Simulation summary

formula	space group	theory	electronic contribution to the dielectric constant (r2SCAN)	observed
PdBe2S3	P4_2/mmc	r2SCAN, on the structure from HSEsol	7.32	-
Ag2Rb2SiS4	Fddd	r2SCAN, on the structure from r2SCAN+rVV10	4.34	-
sulvanite VCu3S4	P-43m	r2SCAN, on the structure from r2SCAN+rVV10	7.00	-
Rb2K2PdH4	I4/mmm	r2SCAN, on the structure from r2SCAN+rVV10	3.85	-
Pt2Be2ZnS5	I-4m2	r2SCAN, on the structure from HSEsol	7.56	-
CuRb2P3S9	P1	r2SCAN, on the structure from HSEsol	3.89	-
TiNa2N2	P4/nmm	r2SCAN, on the structure from HSE06	6.08	-
chalcopyrite CuBSe2	I-42d	r2SCAN, on the structure from r2SCANh	8.81	-
wurtzite AlP	P63mc	r2SCAN, on the structure from r2SCAN	7.37	AlP (F-43m): electronic permittivity 7.54
MgB2C2	P-3m1	r2SCAN, on the structure from r2SCANh	7.25	-
CaTaF7	Imma	r2SCAN, on the structure from HSE06	1.70	-
Cu3YSe3	R-3	r2SCAN, on the structure from HSE06	9.67	-